DFT results

LuWO4 (P2/c), at 15 GPa; DFT-PBEsol; volume 11 Å³ per atom
GeO2 (C2/c); DFT (r2SCAN); volume 13 Å³ per atom [lab value: GeO2 (P42/mnm): volume 9.20 Å³/atom (diffraction)]
SiC (P-6m2), at 4 GPa; r2SCAN0; calculated band gap 3.0 eV [lab value: SiC (6H) at ambient pressure: band gap 3.02 eV (below 5 K)]
cubic Hf3N4, uniaxial [110] strain of +1.5%; LC-ωPBE; calculated band gap 6.7 eV [lab value: unstrained Hf3N4 (I-43d): band gap 1.8 eV (at an unstated temperature, by x-ray absorption and emission)]
SbTe2 (C2/m); DFT-PBEsol; density of states within about 0.2 eV of the Fermi level 0.428 states/eV per atom
K3Zn2F7 (I4/mmm), +2.4% biaxial strain in the (100) plane, other dimensions held; DFT (r2SCAN); mean distance to the nearest neighbour 2.228 Å; shortest distance from Zn to its first shell of neighbours 2.021 Å; longest distance from Zn to its first shell of neighbours 2.074 Å
BiSbSSe2 (P3m1), on the lattice of InSbSSe2; DFT (LDA); lowest optical phonon at the zone centre (negative if imaginary) 58.15 cm⁻¹
CsRbThBaS4 (P2/m); DFT-PBEsol; elastic Debye temperature 217.5 K
MnTe (Cmc21); hybrid DFT (HSE06); calculated band gap 2.9 eV [lab value: MnTe (P63/mmc): band gap 1.27 eV]
wurtzite AlN (P63mc); DFT (r2SCAN); bulk modulus 212 GPa [lab value: bulk modulus 209 GPa (wurtzite, ultrasonics)]
CaCdHgF6 (Imm2), on the lattice of SrCaHgF6; hybrid DFT (HSE06); calculated band gap 4.4 eV
CdMg3Te4 (Pmm2); DFT (LDA) (remark: doubtful: it includes the strain energy of another functional's geometry); formation energy -0.7 eV per atom